Simulation summary

Compound  Symmetry  Case  Theory  Mean atomic volume [Å³ per atom]  measured
BaSrW2O8  I-4  -  HSE06  16  -
V2MoIr  Fm-3m  -  vdW-DF2  15  -
cuprous selenide  Pn-3m  -  r²SCAN  23  Cu2Se (F-43m): volume = 16.60 Å³/atom (diffraction)
TaMo6  R-3m  under biaxial strain of +1% in the (0001) plane  r²SCAN  16  -
Cd3SSeTe  P3m1  -  PET-OMat-S (machine-learned potential)  24  -
CsZnBiBr6  P312  -  LDA  36  -
ordered Zn0.5Hg0.5O  C2/c  under biaxial strain of -1.5% in the (001) plane  optPBE-vdW  14  -
Na2LaBiTeS3  Pm  +0.5% strain applied along the [001] axis  r2SCAN+rVV10+SOC  27  -
AgAl2Te3I  Cm  -  OFR2  33  -
ordered Hf0.5Ti0.5Ir3  Fm-3m  -  MS-PBEl  15  -
ScTaC2  R-3m  -  GGA-PBEsol  11  -
AuGeAs2  C2/m  under biaxial strain of +0.75% in the (010) plane  HSE06  20  -
Si5C  P3m1  under 4 GPa  SCAN+rVV10  16  -
arsenopyrite-type RuSbTe  -  -  r²SCAN  22  -
yttrium orthoscandate  Imma  under 5 GPa  r²SCAN  12  -
Rb2Pb2STe2  C2/m  -  MACE-MPA-0 (machine-learned potential)  43  -